DFT results

In2Te5(II) in No. 15 by rVV10 → atomic volume 36 A^3/atom [experimental value: volume = 35.19 Å³/atom (diffraction)]
Hg6Se5Te in No. 164 by DFT-HSE06 → computed band gap 0.0 eV
TiFe2Al in P4/mmm, -1.5% biaxial strain in the (100) plane by PBEsol+SOC → net magnetic moment μ 0.1 μ_B/atom [experimental value: unstrained TiFe2Al (phase not stated): saturation moment per atom = 0.0275 μB (4.2 K)]
Fe7Ru in No. 225 by DFT-PBEsol → density of states N(E) averaged over approximately EF ± 0.2 eV 1.512 states/eV per atom, spin polarisation in the vicinity of the Fermi level -17.61 %, G_VRH 111.8 GPa, E_VRH 290.9 GPa, elastic stiffness coefficient c11 289.2 GPa, elastic stiffness coefficient c12 220.9 GPa
AgC2N2Rb in No. 166 by DFT-PBEsol → atomic volume 27 A^3/atom
Li4S4Ti in No. 121 by DFT (LDA) → harmonic mean of the directional hole effective masses 1.450 m₀
C8H10 in Pbca, -3% biaxial strain in the (100) plane by HSEsol → computed direct band gap 7.041 eV
AlMn2W in No. 123 by DFT-PBEsol → density of states N(E) averaged over approximately EF ± 0.2 eV 1.003 states/eV per atom, average Fermi velocity 2.003 10⁵ m/s, largest local spin magnetic moment μ_spin 0.419 μB, element-resolved orbital moment for the most magnetic element 0.031 μB
Nb4GaC2 in R-3m by r2SCAN+rVV10 → density of states N(E) averaged over approximately EF ± 0.2 eV 0.399 states/eV per atom
AuCaSb in No. 186, under biaxial strain of +2.4% in the (10-10) plane, other dimensions fixed by DFT-HSE06 → density of states N(E) averaged over approximately EF ± 0.2 eV 0.021 states/eV per atom
As2BiInSe2Te4 in No. 6, +3% (001) biaxial strain by r2SCAN+rVV10 → length of lattice vector a 7.560 Å, lattice parameter b 4.216 Å, lattice parameter c 19.12 Å, volumetric mass density 6.318 g/cc, nearest-neighbor distance averaged over all atoms 2.791 Å, shortest Bi–X distance (X in the first shell) 2.960 Å
Si7GeSn6 in Imm2, at 8 GPa by GFN1-xTB (tight binding) → atomic volume 24 A^3/atom
RuO2 in P42/mnm, -1% biaxial strain in the (001) plane by GFN1-xTB (tight binding) → E_strained − E_unstrained 1.414 meV/atom, mean in-plane stress σ∥ (positive = tensile) -3.056 GPa
InO6V2 in No. 12, +0.75% (001) biaxial strain by PBEsol+DMFT → max. long-lived d moment (PM state) 0.428 μB, maximum instantaneous local moment of a d shell 1.493 μB, quasi-particle mass in units of the bare band mass 1.683
Cu2Pd3 in No. 166 by TM → density of states N(E) averaged over approximately EF ± 0.2 eV 0.996 states/eV per atom
F2O6P2Ti in No. 147, external pressure of 1 GPa by HSE06+D3 → change in cell volume -3.765 %